Crystal & Symmetry & Case & Theory & Remark & Highest optical phonon frequency at Γ [1/cm] & expt. \\
\hline
MoSeTe & P$\bar{6}$m2, #187 & - & PBE+D3(BJ) & without LO-TO splitting & 336 & - \\
Al2Cu & P-3m1 & +2% biaxial strain in the (0001) plane & PET-OMat-S (machine-learned potential) & without LO-TO splitting & 357 & - \\
AgAuGa$_2$ & Fm$\bar{3}$m, #225 & - & MACE-MPA-0 (machine-learned potential) & without LO-TO splitting & 113 & - \\
Cu$_2$InN & Cmcm, #63 & - & PET-MAD-S 1.6 (machine-learned potential) & without LO-TO splitting & 776 & - \\
ClCu$_3$S$_3$Te & R3m, #160 & -0.8% biaxial strain in the (10-10) plane & DFT (PBE) & without LO-TO splitting & 335 & unstrained ClCu3S3Te (R3m): highest zone-centre phonon = 359 cm⁻¹ (powder, Raman) \\
AlN$_3$Sc$_2$ & Immm, #71 & -3% biaxial strain in the (001) plane & r2SCAN meta-GGA & without LO-TO splitting & 667 & - \\
Co$_3$IrSi$_4$ & R3, #146 & - & PET-OMat-S (machine-learned potential) & without LO-TO splitting & 430 & - \\
ordered In$_{0.5}$Al$_{0.5}$As$_{0.5}$Sb$_{0.5}$ & Pmm2, #25 & on the lattice of InAlPSb & PET-OMat-S (machine-learned potential) & without LO-TO splitting & 334 & - \\
zinc-blende AlN & - & - & r2SCAN meta-GGA & without LO-TO splitting & 664 & AlN (F-43m): highest zone-centre phonon = 646 cm⁻¹ (film, infrared spectroscopic ellipsometry) \\
Cd4MgSe5 & I-4m2 & - & PET-MAD-S 1.6 (machine-learned potential) & without LO-TO splitting & 300 & - \\
orthorhombic BaI$_2$ & - & +4.5% biaxial strain in the (001) plane & MACE-MPA-0 (machine-learned potential) & without LO-TO splitting & 102 & - \\
CIn$_2$S & P3m1, #156 & - & MACE-MPA-0 (machine-learned potential) & without LO-TO splitting & 445 & - \\